crystal & symmetry & system & theory & remark & result & experiment \\
\hline
Ni2In & Fd-3m & - & WC & - & atomic volume 13.5 A^3/atom & Ni2In (P63/mmc): volume 13.56 Å³/atom (diffraction) \\
MgRh2Ta & P4/mmm & - & HSE & doubtful: it relaxed to a cell whose proportions differ from the given one's by over 8%; without LO-TO splitting & maximum zone-center phonon frequency (no LO-TO splitting) 320 1/cm & - \\
As2Fe3O8 & P-1 & biaxial ε_∥ = -2%, (001) plane & GGA-PBEsol & - & calculated E_gap 0.00 eV & - \\
WC-type CV & - & - & MACE-MPA-0 (machine-learned potential) & - & Voigt–Reuss–Hill shear modulus 115.8 GPa; polycrystalline Young's modulus (Hill) 308.3 GPa; elastic tensor component C11 449.8 GPa; elastic tensor component C12 184.3 GPa; elastic tensor component C13 209.1 GPa; elastic tensor component C33 707.7 GPa & CV (Fm-3m): shear modulus 157 GPa (298 K); CV (cubic, Fm-3m): Young's modulus 430 GPa \\
Ga2AlN2Sb & P3m1 & - & r²SCAN & - & E_f -0.50 eV per atom & - \\
N2PY2 & I4/mmm & constrained to the U2PN2 lattice & HSE & - & electronic DOS in a window of about ±0.2 eV centered on the Fermi energy 0.724 states/eV per atom & - \\
IrPtAg2Al4 & P4mm & +1.5% uniaxial strain along [100] & MACE-MPA-0 (machine-learned potential) & - & atomic volume 15.4 A^3/atom & - \\
Co6IrNi5 & Cmmm & uniaxial [001] strain of +4.5%, laterally clamped & HSE & - & calculated E_gap 0.00 eV & - \\
Al3InN2P2 & P3m1 & - & GGA-PBEsol & - & E_f -0.44 eV per atom & - \\
Cu8Ga & I4/mmm & - & GGA-PBEsol & - & atomic volume 11.8 A^3/atom & - \\
La4O12Ti3 & R-3 & (0001) in-plane biaxial strain of +1.6%, no out-of-plane cell relaxation & r²SCAN & - & avg. NN distance r_NN 2.038 Å; smallest first-neighbour distance of titanium 1.881 Å; longest Ti bond length in the first coordination shell 2.130 Å & - \\
Pd3Rh5Ta & Imm2 & - & HSE & - & electronic DOS in a window of about ±0.2 eV centered on the Fermi energy 0.720 states/eV per atom & - \\
GeSeSnTe & R3m & biaxial ε_∥ = +2%, (10-10) plane & DFT-LDA & - & strain-induced change in total energy 4.844 meV/atom; ⟨σ_∥⟩ (tension positive) 1.543 GPa & - \\
ReS6Se2Ta3 & Imm2 & biaxial ε_∥ = -3%, (010) plane & rVV10 & - & atomic volume 19.4 A^3/atom & - \\
ordered Cd0.25Zn0.75O & P-4m2 & biaxial ε_∥ = -1.5%, (001) plane & rSCAN & - & calculated E_gap 0.62 eV & Cd0.25Zn0.75O (alloy, P63mc): band gap 2.46 eV (film, near-band-edge luminescence) \\
HfN3TaW & P3m1 & - & r²SCAN & - & E_f -0.92 eV per atom & - \\
Al2Se3 & Imm2 & - & r²SCAN & - & hole conductivity effective mass (directional harmonic mean) 0.922 m_e & - \\
K3TeO3F3 & R3 & +3% biaxial strain in the (0001) plane & GGA-PBEsol & - & strain-induced change in total energy 5.404 meV/atom; ⟨σ_∥⟩ (tension positive) 1.821 GPa & - \\
As2CdNa4 & R-3m & - & HSE & - & calculated direct band gap 1.206 eV; hole conductivity effective mass (directional harmonic mean) 0.639 m_e & - \\
CuSi2 & Fm-3m & - & OFR2 & - & E_f 0.22 eV per atom & - \\
AgCuHgS4Si & I-4 & - & PET-OMAD-S+D3(BJ) (machine-learned potential) & - & atomic volume 19.5 A^3/atom & - \\
CdI3Na & R-3 & biaxial ε_∥ = -1%, (0001) plane & DFT-LDA & - & calculated direct band gap 2.150 eV & - \\
Rb3TaSeTe3 & R3m & - & MVS & - & hole conductivity effective mass (directional harmonic mean) 0.868 m_e & - \\
Pt3Se6Te2V & P3m1 & uniaxial [11-20] strain of +2% & SCAN+rVV10 & doubtful: the cells may differ in a second way, such as a distortion that only some of them made, so their differences needn't come from the stated change & electronic DOS in a window of about ±0.4 eV centered on the Fermi energy 0.320 states/eV per atom & - \\